With DFT (LDA), we obtain for Ti5Si [R32, #155] a K_0 of 138 GPa.
With DFT (r2SCAN), we obtain for Sc2NiP [Amm2] a K_0 of 118 GPa.
Calculations on the (130) surface of PdIn3 [Cmcm, #63] with DFT (r2SCAN) yield a vacuum work function of 4.24 eV.
Calculations on HfZr3C2 [R-3m, #166] with DFT (r2SCAN) yield an average volume per atom of 17.2 Å3/atom.
Calculations on the (110) surface of WMo [Cmmm, #65] with DFT (r2SCAN) yield a specific surface energy of 3.45 J m⁻².
Calculations on Ta27S50 [P1, #1] with DFT (r2SCAN) yield a calculated E_gap of 0.00 eV.
With a fit to the RPA's screening (on r²SCAN's bands), we obtain for HgZn2Te3 [Cc, #9] a range-separation parameter μ of 1.16 Å⁻¹.
Calculations on a vanadium-on-Ti substitution in n = 3 Ruddlesden–Popper Sr4Ti3O10 with the study of a defect (r²SCAN, along one configuration coordinate) yield a FWHM of the defect emission band at 300 K of 0.66 eV and a Huang-Rhys factor of the defect of 10.3.
With r²SCAN+U, we obtain for BaEr2NiO5 [Immm, #71] an average volume per atom of 13.4 Å3/atom. In experiments on it, the volume is 13.47 Å³/atom (294 K, diffraction).
With DFT (PBEsol), we obtain for SrNi4As2 [R-3m] a shear modulus of elasticity of 27 GPa and a Young's modulus of 76 GPa.
Calculations on LiCaP [Pnma, #62] with hybrid DFT (HSE06) yield a calculated E_gap of 2.03 eV.
With DFT (r2SCAN), we obtain for AlO [Pnnm, #58] a formation energy of -2.58 eV/atom.